| formula | symmetry | system | method | remark | result | experimental value |
|---|---|---|---|---|---|---|
| RePd5 | Cmmm, no. 65 | +1.2% biaxial strain in the (001) plane | PET-OMat-S (machine-learned potential) | - | V/N 15 Å^3/atom | - |
| La2Ni4GeSb3 | P-4m2, no. 115 | - | SevenNet-0 (machine-learned potential) | - | V/N 20 Å^3/atom | - |
| CsUAgS3 | Cmcm, no. 63 | - | PET-OMat-S (machine-learned potential) | - | V/N 28 Å^3/atom | volume = 27.21 Å³/atom (153 K, diffraction) |
| fcc Ar | Fm-3m | - | vdW-DF3-opt2 | - | V/N 36 Å^3/atom | - |
| Hf3Pt | Pm-3n, no. 223 | on the lattice of Ti3Pt | PBEsol | - | compression modulus 345 GPa | - |
| RuAg3Cu4 | P2/m | - | PBEsol | - | lowest ω_opt(Γ) (< 0 if imaginary) 52.52 cm^-1 | - |
| In2AsP | Imma, no. 74 | - | vdW-DF3-opt2 | - | calculated band gap 0.0 eV | - |
| ZnNiO2 | Pmmm, no. 47 | - | HSE06 | doubtful: it includes the strain energy of another functional's geometry | formation enthalpy -1.4 eV/atom | - |
| C4H12Br4FeAs | F-43m | at 1 GPa | rVV10 | - | calculated band gap 0.9 eV | - |
| LiFeSe2 | I-42d, no. 122 | - | HSE06 | not the ground state | DOS near EF (about ±0.2 eV) 0.202 states/eV per atom; spin polarization near EF 100 %; maximum site-projected spin moment 2.973 Bohr magnetons | - |
| Cs2RbScF6 | Fm-3m, no. 225 | - | SOGGA | - | V/N 20 Å^3/atom | - |
| Sr9Te2SeC9 | P-62m, no. 189 | - | SCAN+rVV10 | - | conduction-band effective mass 1.21 m0 | - |